DFT results

Co (space group Fm-3m) by vdW-DF-cx -> mean density of states in a window of roughly ±0.2 eV centred on E<sub>F</sub> 1.157 states/eV per atom, average electron speed at the Fermi level 3.701 10⁵ m/s, spin polarization near the Fermi level -73.07 %, Voigt–Reuss–Hill shear modulus 110.3 GPa, Hill Young's modulus E<sub>H</sub> 286.1 GPa, elastic stiffness c11 312.9 GPa [experiment: Young's modulus = 199.7 GPa (β (fcc), 298 K), C11 = 225 GPa (298 K); Co (P63/mmc): shear modulus = 79.3 GPa]
CdTe, +0.5% axial strain in the [111] direction by DFT (PBEsol) (remark: doubtful) -> average ε<sub>∞</sub> 9.552, directionally averaged long-wavelength refractive index 3.091 [experiment: unstrained CdTe (F-43m): electronic permittivity = 7.21, refractive index = 2.6724 (at 10000 nm, 300 K)]
CoAl<sub>2</sub>O<sub>4</sub> spinel by DFT-LDA -> largest single-site spin moment (m<sub>max</sub>) 2.411 μB [experiment: ordered moment = 1.9 μB (spinel, for Co, collinear, along [001])]
K<sub>2</sub>WCl<sub>6</sub> (space group Fm-3m) by DFT (r2SCAN) -> mean density of states in a window of roughly ±0.2 eV centred on E<sub>F</sub> 1.150 states/eV per atom
ScLaSi<sub>2</sub>O<sub>7</sub> (space group C2) by DFT (PBEsol) (remark: doubtful) -> orientationally averaged effective hole mass (harmonic average) 1.970 mₑ
AlSb by DFT-LDA -> B<sub>0</sub> 57 GPa [experiment: bulk modulus = 58 GPa (zincblende)]
A15 Ti<sub>3</sub>Ir (space group Pm-3n), -0.8% axial strain in the [111] direction by PET-MAD-S 1.6 (machine-learned potential) (remark: without LO-TO splitting) -> highest phonon wavenumber at q = 0 (without LO–TO splitting) 314 1/cm
SnCu<sub>3</sub>O<sub>4</sub> (space group P2/m), under 1.5 GPa pressure by hybrid DFT (HSE06) -> magnetic moment 0.12 μB/atom
Nb<sub>2</sub>AsP (space group Cm), +1% axial strain in the [001] direction by DFT (PBEsol) -> mean density of states in a window of roughly ±0.4 eV centred on E<sub>F</sub> 0.270 states/eV per atom, strain energy E<sub>s</sub> 1.072 meV per atom, uniaxial stress (tension positive) 2.177 GPa
SrScCuS3 (space group Cmcm) by MACE-MPA-0 (machine-learned potential) -> formation energy -1.62 eV/atom
wurtzite ZnS, initial structure: wurtzite by rSCAN (remark: doubtful: it includes the strain energy of another functional's geometry) -> ΔE relative to P63mc (form 1) 2.17 meV per atom
SnSiSe<sub>4</sub> (space group C2), (010) biaxial strain, ε<sub>∥</sub> = -4.5%, ε<sub>⊥</sub> = 0 by GLLB-SC -> computed minimum direct band gap 1.794 eV